formula & space group & system & functional & remark & result & experiment \\
\hline
L12 lanthanum tristannide & #221 & [001] axis strained by +2.25%, remaining dimensions unchanged & r2SCAN & doubtful & electronic DOS in a window of about ±0.2 eV centered on the Fermi energy 0.578 states/eV per atom; avg. Fermi velocity v_F 6.336 10⁵ m/s & - \\
TlCu6VO8 & #44 & - & PBE+U & - & a-axis lattice constant 6.624 Å; b lattice parameter 9.359 Å; cell parameter along the c axis 6.614 Å & - \\
ordered PbHf0.5Ti0.5O3 & #107 & +1% (100) biaxial strain & PBEsol & - & directionally averaged hole effective mass (harmonic mean) 0.502 m₀; E(ε) − E(0) 1.671 meV/atom; mean in-plane stress σ_∥ (positive = tensile) 2.295 GPa & - \\
ordered W0.25Mo0.75Se0.25Te1.75 & #6 & - & rev-vdW-DF2 & - & mean atomic volume 25 Å³ per atom & - \\
fluorite-type Al2Cu & #225 & +3% biaxial strain parallel to (001), zero out-of-plane strain & EAM (force field) & - & E(ε) − E(0) 37.26 meV/atom; mean in-plane stress σ_∥ (positive = tensile) 11.24 GPa & - \\
VAlO3 & #155 & - & SCAN & - & magnetization M 0.4 Bohr magnetons per atom & - \\
HfWSi & #156 & - & PBEsol & - & K_0 167 GPa & - \\
matlockite-type lanthanum oxychloride & - & - & PBE & - & static relative permittivity 18 & LaOCl (P4/nmm): static permittivity = 10.8 (nanostructure, along c) \\
ordered Sn0.5Si2Ge1.5C & #8 & uniaxial [001] strain of -2% & PBEsol & - & a-axis lattice constant 12.09 Å; b lattice parameter 3.669 Å; cell parameter along the c axis 8.696 Å; ρ 4.623 g/cm³; mean distance to the closest neighbouring atom 2.055 Å; shortest Si–neighbor distance in the first coordination shell 1.864 Å & - \\
bcc iron & - & - & LDA & - & mean atomic volume 10 Å³ per atom & volume = 11.76 Å³/atom (298 K, diffraction) \\
Ga2InAsSb2 & #119 & [001], [110] shear strain component = +1.5% & PBEsol & - & mean distance to the closest neighbouring atom 2.835 Å; shortest Sb–neighbor distance in the first coordination shell 2.850 Å; maximum distance from Sb to its first-shell neighbors 3.043 Å & - \\
scandium niobate & #115 & with the lattice vectors of AlNbO4 & r2SCAN+rVV10 & - & calculated smallest valence-to-conduction band gap at the same k-point 2.756 eV & unstrained ScNbO4 (monoclinic wolframite-type, P2/c): band gap = 4.8 eV (powder, UV-vis diffuse reflectance) \\
ZrHf2Nb & Pmm2 & - & PBE & - & min. optical phonon freq. at Γ (imag. as negative) 35.41 cm^-1 & - \\
EuFe3Al2 & #191 & - & PBE+U & - & maximum spin magnetic moment on a single atom 6.730 Bohr magnetons & - \\
ordered Sn1.5Ge0.5C & #156 & - & rev-vdW-DF2 & - & mean atomic volume 20 Å³ per atom & - \\
Pb3Zr2Te7 & I4/mmm & - & PBE & - & electronic DOS in a window of about ±0.4 eV centered on the Fermi energy 0.401 states/eV per atom & - \\